1. L12 PtPd3 (Pm-3m): optB86b-vdW calculated band gap 0.00 eV
2. Mn$_3$Pt (R-3m): TM calculated band gap 0.00 eV; vs experiment: Mn3Pt (cubic L1_2, Pm-3m): band gap 0 eV (metallic, no gap)
3. Cu$_3$BiTe$_4$ (I4/mmm): HSE calculated band gap 0.00 eV
4. RbAgC$_2$ (P4/mmm): HSE calculated band gap 3.64 eV